First-principles data

Q: What does DFT (LDA) give for CdCl$_{2}$H$_{2}$O$_{2}$Zn (P3m1)?
A: The V/N is 13.0 Å3/atom.

In the lab, Mg2V2O7 (P-1) shows a volume of 12.13 Å³/atom (diffraction).
Q: What does DFT-r2SCAN give for the magnesium vanadium oxide Mg$_{2}$V$_{2}$O$_{7}$ (C2/m)?
A: The V/N is 12.0 Å3/atom.

Q: What does DFT-HSE06 give for CsI$_{2}$RbSe$_{6}$ (Pm)?
A: The V/N is 39.6 Å3/atom.

Task: estimate the DFT-r2SCAN result for Al$_{2}$As$_{2}$InSb (Imm2).
Answer: V/N 26.7 Å3/atom

Q: What does DFT-PBEsol give for the magnesium zinc sulfide MgZnS$_{2}$ (P3m1) (pressurized to 2 GPa)?
A: The V/N is 20.3 Å3/atom.

Task: estimate the DFT-PBEsol result for antiperovskite CCo$_{3}$Zn.
Answer: V/N 10.0 Å3/atom

Q: What does DFT-PBEsol give for Cd3N2 (P-3m1)?
A: The V/N is 14.8 Å3/atom.

Q: What does optPBE-vdW give for the tantalum ruthenium vanadium nitride Ta$_{2}$Ru$_{3}$VN$_{6}$ (P-6m2)?
A: The V/N is 10.6 Å3/atom.

Task: estimate the DFT (LDA) result for AlAsGaN (P-4m2).
Answer: V/N 15.6 Å3/atom

Q: What does DFT-HSE06 give for the barium tungsten sulfide BaWS$_{4}$ (I4$_{1}$/a)?
A: The V/N is 29.0 Å3/atom.

Task: estimate the DFT-HSE06 result for the lanthanum gold fluoride LaAu$_{5}$F$_{8}$ (I-4m2).
Answer: V/N 20.1 Å3/atom

Q: What does DFT-r2SCAN give for the yttrium iron zinc carbide Y$_{2}$FeZnC (P4/mmm) (uniaxial strain ε = +2.4% along [110])?
A: The V/N is 18.0 Å3/atom.